Calculated properties

orthorhombic Sr5NbN4F2 [Amm2] by DFT (r2SCAN) → formation enthalpy -1.8 eV/atom
cubic strontium tantalum oxide Sr6TaO8 [Fm-3m] by DFT (r2SCAN) → formation enthalpy -3.0 eV/atom
hexagonal Ti3GeC2 [P63/mmc] by r²SCANh → formation enthalpy -1.0 eV/atom
211 MAX phase vanadium aluminum carbide by PBE0 → formation enthalpy -0.6 eV/atom; vs experiment: formation enthalpy -188.3 kJ/mol, or -0.4879 eV/atom (298 K, from measured equilibrium temperature)
Cs6InS4 [P63mc] by r²SCAN+rVV10 → formation enthalpy -1.2 eV/atom
monoclinic NiAs2O [C2/m] by DFT (r2SCAN) → formation enthalpy -0.4 eV/atom
cubic ErAu intermetallic [Pm-3m] by r²SCANh → formation enthalpy -1.0 eV/atom
Ba5P3 [C2/m] by r²SCAN+rVV10 → formation enthalpy -1.1 eV/atom
monoclinic UICl3 [C2/m] by r²SCAN+rVV10 → formation enthalpy -1.9 eV/atom; vs experiment: UICl3 (phase not stated): formation enthalpy -219.9 kcal/mol (298 K)
Cs4U3S10 [Cmcm] by r²SCAN+rVV10 → formation enthalpy -1.6 eV/atom
tetragonal Sc3MnCo2 intermetallic [P4/mmm] by DFT (r2SCAN) → formation enthalpy -0.2 eV/atom
monoclinic lithium trivanadate (LiV3O8) [P21/m] by r²SCAN0 → formation enthalpy -2.5 eV/atom